Computed values

Compound, Symmetry, Case, Functional, Remark, Result, measured
SnSi11 (tin silicide), "Pmm2, #25", keeping the GeSi11 lattice, HSE06, "doubtful: the step to a band edge, which was taken from another method's bands, may not hold here", computed smallest direct gap 0.801 eV, -
NiPtGeSi, Pm, -, PBE, -, density 10.13 g/cm³; mean distance to the nearest neighbour 2.380 Å; lattice constant a 5.554 Å; lattice constant b 3.512 Å; lattice constant c 5.957 Å; β of the conventional cell 90.44 °, -
α-quartz silica, "P3_221, #154", -, PW91, -, mean electron mass 0.51 m_e, "SiO2 (amorphous): electron mass = 0.5 m_e (film, tunnelling effective mass, thermally grown thin oxide, Fowler-Nordheim tunnelling)"
rock-salt SnTe, Fm-3m, -, PBEsol, -, volume 31.1 Å³/atom, volume = 31.11 Å³/atom (diffraction)
Li2Sn2O5 (lithium tin oxide), "Ccc2, #37", +1% [010] uniaxial strain, PBE+D3(BJ), -, mean electron mass 0.43 m_e, -
Ta5CAs4, "R-3m, #166", at 3 GPa, r2SCAN, -, computed band gap 0.00 eV, -
LiCdF3 (lithium cadmium fluoride), "Pm-3m, #221", -, PBE, doubtful, hole mass (harmonic mean over directions) 0.974 m_e, -
rhombohedral lithium niobate, "R3c, #161", -, PBE, -, computed band gap 3.42 eV, "optical gap = 3.95 eV (taking the gap as indirect, at an unstated temperature, by optical absorption, on a near-stoichiometric single crystal)"
intermetallic AgCo3, "Pmmm, #47", keeping the FeCo3 lattice, LDA, -, net moment 1.22 μB/atom, -
WNb2, P-3m1, +1% biaxial strain in the (0001) plane, PBE, -, volume 17.4 Å³/atom, -
Co4GeSi3, "R3, #146", -2% [1-100] uniaxial strain, PBE, -, lattice constant c 7.864 Å; density 7.259 g/cm³; mean distance to the nearest neighbour 2.325 Å; shortest distance from Si to its first shell of neighbours 2.298 Å; longest distance from Si to its first shell of neighbours 2.821 Å; mean transverse strain 0.579 %, -
KGeI3, R3m, -, LDA, -, hole mass (harmonic mean over directions) 0.110 m_e, -